Computed values

Compound & Symmetry & Case & measured & Method & Remark & Result \\
\hline
Y6WO12 & R-3 & - & formation enthalpy = -6694 kJ/mol & r2SCAN+D3(BJ) & - & formation energy per atom -3.68 eV per atom \\
sulphur dioxide & #19 & - & SO2 (Aea2): volume = 18.45 Å³/atom (143 K, diffraction) & rVV10 & - & volume per atom 17.0 Å3/atom \\
Pb$_3$SSe$_2$SnTe & #25 & +2% [100] uniaxial strain & - & AM05 & doubtful: the gap is so narrow that the bands may be crossed or inverted & theoretical E$_g$ (direct) 0.203 eV \\
Mg3NbSbO8 & R3m & - & - & SevenNet-l3i5 (machine-learned potential) & - & bulk modulus B$_0$ 105 GPa \\
Pt4P3N5 & R3 & - & - & DFT (PBEsol) & - & Voigt–Reuss–Hill shear modulus 129.4 GPa; Young's modulus E in the Hill approximation 326.4 GPa; highest Gamma-point phonon wavenumber of the calculated cell 849.3 cm-1; energy relative to the composition-weighted average of PtN$_2$ and PtP$_2$ in their Pa-3 forms 26.43 meV/atom; polycrystalline Poisson's ratio ν (Hill average) 0.261; speed of sound (longitudinal, polycrystalline) 5.944 km s⁻¹ \\
C$_2$MoN$_2$Zr$_3$ & #187 & - & - & DFT (PBEsol) & - & resistivity ρ at 300 K 37.5 micro-ohm cm \\
Ca$_6$SSe$_3$Te$_2$ & #12 & - & - & mBJ & - & hole effective mass m$_h$* harmonically averaged over directions 0.508 m_e \\
B2Ga2Al3P7 & R3m & - & - & r2SCAN meta-GGA & - & volume per atom 18.0 Å3/atom \\